Calculated properties

PBE0@PBE run on SnHfC₂O₈ in I4̄m2, under an applied pressure of 1.5 GPa finished: calculated band gap = 6.01 eV
LDA run on Cr₂Ag₆O₈BrCl in P4mm finished: volume = 14.9 Å³/atom
PET-OMAD-S (machine-learned potential) run on PtSnZr₂S₈ in C2/m, biaxially strained by +2.4% in the (100) plane finished: energy relative to the unstrained cell = 5.585 meV/atom, mean in-plane stress, positive in tension = 1.678 GPa
rVV10 run on fcc Pt finished: bulk modulus = 226 GPa; vs measured: bulk modulus = 277 GPa (298 K)
PBE+U run on NaCr4F13 in I-4 finished: formation energy = -2.84 eV/atom
PBE run on HfSiO₄ in P4̄2₁m finished: volume = 10.3 Å³/atom; vs measured: HfSiO4 (I41/amd): volume = 10.73 Å³/atom (diffraction)
PBE run on Zr₃O in R32 finished: volume = 18.1 Å³/atom; vs measured: Zr3O (R-3c): volume = 17.83 Å³/atom (diffraction)
LDA run on Zr₂SSe₃, sheet, constrained to the Mo₂SSe₃ lattice (remark: doubtful) finished: density of states within about 0.2 eV of the Fermi level = 0.438 states/eV per atom